Computed values

Compound  Space group  Case  experimental value  Method  Remark  Result
MgCd₂ZnTe₄  P3m1  -  -  SevenNet-l3i5 (machine-learned potential)  -  second-order elastic constant C44 11.17 GPa; ν_VRH 0.342; longitudinal acoustic velocity (polycrystalline average) 3.232 km s⁻¹; shear sound speed (polycrystalline) 1.583 km s⁻¹; θ_D from the mean sound velocity 162.9 K
rutile hafnium dioxide  -  -  -  PET-OMat-S (machine-learned potential)  -  second-order elastic constant C44 103.5 GPa
Cr₆PGe₅  R32  -  -  SevenNet-l3i5 (machine-learned potential)  doubtful: it relaxed to a cell whose proportions differ from the given one's by over 8%  second-order elastic constant C44 82.04 GPa
cinnabar mercuric telluride  -  -  HgTe (F-43m): Poisson's ratio = 0.344 (isotropic average of measured elastic constants), longitudinal speed of sound = 2.76 km/s (298 K), Debye temperature = 141 K (from elastic constants, from ultrasonic elastic constants)  MACE-MPA-0+D3(BJ) (machine-learned potential)  -  second-order elastic constant C44 18.31 GPa; ν_VRH 0.308; longitudinal acoustic velocity (polycrystalline average) 2.377 km s⁻¹; shear sound speed (polycrystalline) 1.253 km s⁻¹; θ_D from the mean sound velocity 133.1 K
MgZnSn2O6  R3  -  -  SevenNet-0 (machine-learned potential)  -  second-order elastic constant C44 38.57 GPa; ν_VRH 0.340; longitudinal acoustic velocity (polycrystalline average) 5.961 km s⁻¹; shear sound speed (polycrystalline) 2.932 km s⁻¹; θ_D from the mean sound velocity 430.2 K
Ga4Al2N5P  P3m1  -  -  PET-OMAD-S (machine-learned potential)  -  second-order elastic constant C44 76.03 GPa; ν_VRH 0.281; Vickers hardness H_V from an empirical formula 12.18 GPa; longitudinal acoustic velocity (polycrystalline average) 7.344 km s⁻¹; shear sound speed (polycrystalline) 4.053 km s⁻¹; θ_D from the mean sound velocity 583.6 K
Mn₃Co₆Ga₂Sn  P3̄m1  -  -  MACE-MPA-0 (machine-learned potential)  -  second-order elastic constant C44 72.62 GPa
Mg₂GaVP₄  I4̄  -  -  PET-OMAD-S (machine-learned potential)  -  second-order elastic constant C44 17.68 GPa; ν_VRH 0.383; longitudinal acoustic velocity (polycrystalline average) 5.702 km s⁻¹; shear sound speed (polycrystalline) 2.480 km s⁻¹; θ_D from the mean sound velocity 298.1 K
Co₂Ag₂AlAs  P3m1  -  -  PET-OMat-S (machine-learned potential)  -  second-order elastic constant C44 27.42 GPa
Ga₃PAs₂  P3m1  at the lattice parameters of In₃PAs₂  -  DFT-PBEsol  doubtful  second-order elastic constant C44 28.89 GPa; ν_VRH 0.006; longitudinal acoustic velocity (polycrystalline average) 3.905 km s⁻¹; shear sound speed (polycrystalline) 2.753 km s⁻¹; θ_D from the mean sound velocity 295.3 K
Hf₄CN₂  I4/mmm  -  -  PET-MAD-S 1.6 (machine-learned potential)  -  second-order elastic constant C44 142.9 GPa; ν_VRH 0.193; longitudinal acoustic velocity (polycrystalline average) 5.413 km s⁻¹; shear sound speed (polycrystalline) 3.337 km s⁻¹; θ_D from the mean sound velocity 460.1 K
BeVN₂  P6₃/mmc  -  -  MACE-MPA-0 (machine-learned potential)  -  second-order elastic constant C44 70.22 GPa; ν_VRH 0.336; longitudinal acoustic velocity (polycrystalline average) 8.776 km s⁻¹; shear sound speed (polycrystalline) 4.366 km s⁻¹; θ_D from the mean sound velocity 742.6 K
BaCaZr₂O₆  P4/mmm  at the lattice parameters of BaSrZr₂O₆  -  PET-OMat-S+D3(BJ) (machine-learned potential)  -  second-order elastic constant C44 56.16 GPa
Ta₂WCo₉  R3m  -  -  EAM (force field)  -  second-order elastic constant C44 50.75 GPa; ν_VRH 0.395; longitudinal acoustic velocity (polycrystalline average) 4.762 km s⁻¹; shear sound speed (polycrystalline) 1.983 km s⁻¹; θ_D from the mean sound velocity 289.9 K
In5Ga3Se6S2  P3m1  -  -  PET-MAD-S 1.6+D3(BJ) (machine-learned potential)  -  second-order elastic constant C44 9.44 GPa; ν_VRH 0.268
β-LiPb  Pm3̄m  -  -  DFT (LDA)  -  second-order elastic constant C44 17.91 GPa; ν_VRH 0.346; longitudinal acoustic velocity (polycrystalline average) 2.633 km s⁻¹; shear sound speed (polycrystalline) 1.277 km s⁻¹; θ_D from the mean sound velocity 155.8 K
rock salt scandium monosulfide  -  -  -  DFT-PBEsol  -  second-order elastic constant C44 36.38 GPa; ν_VRH 0.270; longitudinal acoustic velocity (polycrystalline average) 7.175 km s⁻¹; shear sound speed (polycrystalline) 4.029 km s⁻¹; θ_D from the mean sound velocity 518.9 K
rock-salt HfN  Fm-3m  -  C44 = 150 GPa (rock salt), Poisson's ratio = 0.25 (cubic), Debye temperature = 421 K (B1, calorimetric, computed per mole of metal atoms only, low-temperature specific heat)  DFT (LDA)  -  second-order elastic constant C44 129.8 GPa; ν_VRH 0.254; longitudinal acoustic velocity (polycrystalline average) 6.143 km s⁻¹; shear sound speed (polycrystalline) 3.527 km s⁻¹; θ_D from the mean sound velocity 522.1 K
NiAs2O6  P-31m  -  ordered moment = 2.11 μB (for Ni, neutron powder diffraction)  DFT-PBEsol  -  second-order elastic constant C44 68.91 GPa; maximum local spin moment 1.611 Bohr magnetons; ν_VRH 0.276; longitudinal acoustic velocity (polycrystalline average) 7.117 km s⁻¹; shear sound speed (polycrystalline) 3.961 km s⁻¹; θ_D from the mean sound velocity 615.2 K
w-indium(III) nitride  -  -  Knoop hardness = 1140 kgf/mm², or 11.18 GPa (wurtzite), Debye temperature = 660 K (wurtzite, calorimetric, calorimetry); InN (P63mc): C44 = 55 GPa (film, grazing-incidence inelastic x-ray scattering)  DFT-PBE  -  second-order elastic constant C44 47.35 GPa; ν_VRH 0.311; Vickers hardness H_V from an empirical formula 8.084 GPa; longitudinal acoustic velocity (polycrystalline average) 5.402 km s⁻¹; shear sound speed (polycrystalline) 2.827 km s⁻¹; θ_D from the mean sound velocity 373.9 K
BaNbSb₂  I4/mmm  -  -  SevenNet-l3i5 (machine-learned potential)  -  second-order elastic constant C44 10.89 GPa; ν_VRH 0.379; longitudinal acoustic velocity (polycrystalline average) 3.248 km s⁻¹; shear sound speed (polycrystalline) 1.432 km s⁻¹; θ_D from the mean sound velocity 153.4 K
ZnIn₆SiN₈  P3m1  -  -  SevenNet-0 (machine-learned potential)  -  second-order elastic constant C44 48.62 GPa
GaSi₂VO₈  I4̄m2  -  -  SevenNet-l3i5 (machine-learned potential)  -  second-order elastic constant C44 51.97 GPa; ν_VRH 0.350; longitudinal acoustic velocity (polycrystalline average) 8.554 km s⁻¹; shear sound speed (polycrystalline) 4.107 km s⁻¹; θ_D from the mean sound velocity 642.6 K
CdSb4Te7  P-3m1  -  -  rVV10  doubtful  second-order elastic constant C44 16.55 GPa; ν_VRH 0.310
Zn₂SeTe  P6̄m2  -  -  MACE-MPA-0 (machine-learned potential)  -  second-order elastic constant C44 4.16 GPa; ν_VRH 0.434; longitudinal acoustic velocity (polycrystalline average) 3.374 km s⁻¹; shear sound speed (polycrystalline) 1.153 km s⁻¹; θ_D from the mean sound velocity 139.9 K
Rb₄PtNiH₄  P4/mmm  -  -  MACE-MPA-0 (machine-learned potential)  -  second-order elastic constant C44 3.67 GPa; ν_VRH 0.307; longitudinal acoustic velocity (polycrystalline average) 2.309 km s⁻¹; shear sound speed (polycrystalline) 1.220 km s⁻¹; θ_D from the mean sound velocity 141.0 K
MnCu₃N  P4/mmm  -  -  SevenNet-l3i5 (machine-learned potential)  not the ground state  second-order elastic constant C44 33.73 GPa
RuCoIr₂Si₈  P4mm  -  -  MACE-MPA-0 (machine-learned potential)  -  second-order elastic constant C44 49.67 GPa
body-centered cubic sodium  -  -  C44 = 4.19 GPa (single crystal, 299 K, adiabatic), Poisson's ratio = 0.315 (bcc, 90 K)  DFT-PBEsol  -  second-order elastic constant C44 6.41 GPa; ν_VRH 0.341
Ba₂RuPbO₆  P4/mmm  -  -  MACE-MPA-0 (machine-learned potential)  -  second-order elastic constant C44 55.09 GPa; ν_VRH 0.260; longitudinal acoustic velocity (polycrystalline average) 4.878 km s⁻¹; shear sound speed (polycrystalline) 2.776 km s⁻¹; θ_D from the mean sound velocity 370.9 K
tungsten (W)  Im3̄m  -  C44 = 151.4 GPa (bcc, single crystal, 298 K), Poisson's ratio = 0.28 (polycrystal, 295 K), longitudinal speed of sound = 5220 m/s (298 K, annealed), transverse speed of sound = 2.89 km/s (ultrasonic), Debye temperature = 315 K (average value)  DFT-PBE  -  second-order elastic constant C44 145.2 GPa; ν_VRH 0.288; longitudinal acoustic velocity (polycrystalline average) 5.161 km s⁻¹; shear sound speed (polycrystalline) 2.814 km s⁻¹; θ_D from the mean sound velocity 369.9 K
MoSi2-type FeAl2  I4/mmm  -  -  MACE-MPA-0 (machine-learned potential)  -  second-order elastic constant C44 149.1 GPa; ν_VRH 0.219; longitudinal acoustic velocity (polycrystalline average) 7.434 km s⁻¹; shear sound speed (polycrystalline) 4.459 km s⁻¹; θ_D from the mean sound velocity 634.0 K